Computed values

Task: estimate the HSE06@PBE result for the (100) surface of RbGeCl3 [P21/m] (5.5 Å film).
Answer: calculated smallest direct gap 4.912 eV
When bulk RbGeCl3 (P21/m) is measured, the optical gap is 3.9 eV (powder, UV-visible absorption edge).

Q: What does PBEsol+U give for Na3AgO2 [R-3c]?
A: The volume is 16 Å³ per atom.
As measured, Na3AgO2 (Ibam) has a volume of 14.74 Å³/atom (diffraction).

Q: What does r²SCAN+D3(BJ) give for a neutral Sn vacancy (4-fold site) in Sn2Ge3SiN8 [Cm] (28-atom cell)?
A: The calculated widest gap near the Fermi level is 0.398 eV and the calculated gap between filled and empty levels is 0.059 eV.

Task: estimate the DFT (PBEsol) result for BiTaO4 (bismuth tantalate) [Pmn21].
Answer: lattice constant a 3.212 Å, lattice constant b 11.42 Å, lattice constant c 4.565 Å, density 9.005 g/cm³, mean distance to the nearest neighbour 2.047 Å and mean distance from Ta to its 6 nearest neighbours 2.021 Å
Measurements on BiTaO4 (phase not stated) find a density of 9.149 g/cm³ (from XRD lattice parameters).

Q: What does DFT (PBEsol) give for LuScTi2O7 [C2]?
A: The bulk modulus is 136 GPa.

Q: What does MACE-MPA-0 (machine-learned potential) give for Li2BaMgAs2O8 [P-3]?
A: The formation energy is -2.2 eV per atom.

Task: estimate the DFT (PBEsol) result for a neutral Te vacancy (next to 2 Mg and 2 Zn) in MgZn2Te3 [Imm2] (30-atom cell, from the pure elements).
Answer: formation energy 3.0 eV

Task: estimate the DFT (PBEsol) result for HfZr2Ti3NiAl2 [Amm2].
Answer: formation energy -0.3 eV per atom

Task: estimate the LAK result for an Ag-on-Mo substitution in TaWMo2 [Fm-3m] (1 in 16).
Answer: density of states within about 0.4 eV of the Fermi level 0.505 states/eV per atom

Task: estimate the rev-vdW-DF2 result for the (11-20) surface of CdHgS2 [P3m1] (6.2 Å film).
Answer: calculated band gap 1.5 eV

Q: What does HSE06@PBE give for LiBiO3 [R-3c]?
A: The calculated band gap is 1.8 eV.
Experimentally, LiBiO3 (Pccn) has an optical gap of 1.8 eV (diffuse reflectance).

Task: estimate the DFT (PBEsol) result for CoNiB [Fmmm] (remark: without LO-TO splitting).
Answer: highest zone-center phonon 529 cm⁻¹